First-principles data

formula & symmetry & case & theory & remark & result & measured \\
\hline
La$_{2}$Ni$_{3}$Ru & #166 & Y-for-La substitution, site fraction 1/8 & HSE06 & - & density of states N(E) averaged over approximately E$_{F}$ ± 0.4 eV 0.539 states/eV per atom & - \\
MoNbSe$_{8}$Ta$_{2}$ & #44 & neutral Se vacancy defect (site 4 of 4), 24 atoms per supercell & r2SCAN+rVV10 & - & density of states N(E) averaged over approximately E$_{F}$ ± 0.4 eV 0.443 states/eV per atom & - \\
C$_{2}$GaV$_{3}$ & #194 & neutral vanadium vacancy defect (6-fold site), 48 atoms per supercell & HSE06 & - & density of states N(E) averaged over approximately E$_{F}$ ± 0.4 eV 0.377 states/eV per atom & - \\
MnPt$_{9}$Sc$_{2}$ & #123 & neutral Mn antisite on the Pt site (site 1 of 4), 24 atoms per supercell & r2SCAN & - & density of states N(E) averaged over approximately E$_{F}$ ± 0.4 eV 0.610 states/eV per atom; DOS spin polarization near E$_{F}$ 17.81 %; total spin magnetic moment of the cell 12.96 Bohr magnetons; max. atomic spin moment m$_{s}$ 4.195 Bohr magnetons & - \\
Al$_{2}$B$_{2}$BaO$_{7}$ & #155 & - & r2SCAN & - & calculated electronic band gap 5.26 eV & optical gap 6.19 eV \\
Y2TeSe & R3m & Cl substituting for Se, 1 in 7 & PBEsol & - & density of states N(E) averaged over approximately E$_{F}$ ± 0.4 eV 0.431 states/eV per atom & - \\
Ge$_{7}$Sb & #160 & - & r2SCAN+SOC & doubtful: the cell and its end members may not have kept one structure & mixing enthalpy (reference states: Sb and Ge, both in space group R$\bar{3}$m) 54.65 meV atom⁻¹ & - \\
BrISc & #11 & - & rVV10 & - & V/N 30.2 Å3/atom & - \\
CuHfPdSi$_{2}$ (1 0 0) surface & #119 & slab thickness = 7.5 Å & PBEsol & - & work function Φ 4.33 eV & - \\
Sc2HfZn6 & P6/mmm & neutral Zn vacancy, 27-atom cell & HSE06 & - & density of states N(E) averaged over approximately E$_{F}$ ± 0.4 eV 0.533 states/eV per atom & - \\
Ni$_{2}$RhSc$_{3}$Sn$_{3}$ (10$\bar{1}$0) surface & #189 & slab thickness = 12.6 Å & BEEF-vdW & doubtful: it includes the strain energy of another functional's geometry & surface energy 1.43 J/m² & - \\
CaF2 & Pnma & neutral H interstitial, 24-atom cell & r2SCAN & - & total spin magnetic moment of the cell 1 Bohr magnetons; max. atomic spin moment m$_{s}$ 0.606 Bohr magnetons & - \\
AlB$_{2}$InP$_{4}$ & #25 & - & r2SCAN & - & unit-cell parameter a 3.536 angstrom; unit-cell parameter b 7.081 angstrom; unit-cell parameter c 5.382 angstrom & - \\
Pd2AsSe & P21/c & neutral As vacancy, 32-atom cell, from the pure elements & optB88-vdW & doubtful: it includes the strain energy of another functional's geometry & energy of formation 0.64 eV & - \\
Y3CoTe & P21/m & (110) surface, 13.8 Å film & HSE06 & - & calculated electronic band gap 0.00 eV & - \\
Ga$_{5}$Mn$_{2}$ & - & (100) surface slab, ~9 Å thick, outermost Ga replaced by In & PBEsol & - & density of states N(E) averaged over approximately E$_{F}$ ± 0.2 eV 0.449 states/eV per atom; DOS spin polarization near E$_{F}$ -25.76 %; max. atomic spin moment m$_{s}$ 2.648 Bohr magnetons & - \\